Calculated properties

CaCo2GeO6 in C2/m by HSE06 hybrid DFT -> calculated direct band gap 4.86 eV, calculated SOC-corrected band gap 4.78 eV
MgSi16O32 in P2/m, No. 10 by HSE06 hybrid DFT -> calculated direct band gap 3.30 eV
Bi2SiTe4 in R-3m, No. 166 by HSE06+D3 -> calculated direct band gap 0.66 eV, ρ_calc 7.67 g/cc, decomposition energy (negative if stable) 105 meV per atom
ordered Ga0.25Al0.75N in P-43m, No. 215 by HSE06 hybrid DFT -> calculated direct band gap 4.63 eV; vs experiment: Ga0.25Al0.75N (alloy, wurtzite, P63mc): band gap 5.25 eV (film, 300 K, deep-UV photoluminescence)
MnSeO3 in Pnma by r2SCAN+U -> calculated direct band gap 3.80 eV, calculated SOC-corrected band gap 3.72 eV
Ba3WO6 in Fm-3m, No. 225 by HSE06 hybrid DFT -> calculated direct band gap 4.13 eV
Cu6Cr3RhMo4O24 in P1, No. 1 by HSE06 hybrid DFT -> calculated direct band gap 1.81 eV
AcTaO4 in Cmc2_1, No. 36 by HSE06 hybrid DFT -> calculated direct band gap 4.82 eV
PbAl9P9Te2S36 in P1, No. 1 by HSE06 hybrid DFT -> calculated direct band gap 1.53 eV
Y5Si3O12N in P21/m by HSE06 hybrid DFT -> calculated direct band gap 5.76 eV
ZnZr6Cl12 in R-3, No. 148 by HSE06 hybrid DFT -> calculated direct band gap 1.20 eV
PtS in P4_2/m, No. 84 by HSE06 hybrid DFT -> calculated direct band gap 1.39 eV, ρ_calc 11.05 g/cc, decomposition energy (negative if stable) 53 meV per atom; vs experiment: PtS (P42/mmc): band gap 1.4 eV (powder, diffuse reflectance); PtS (cooperite, P42/mmc): density 10.254 g/cm³ (298 K, X-ray diffraction)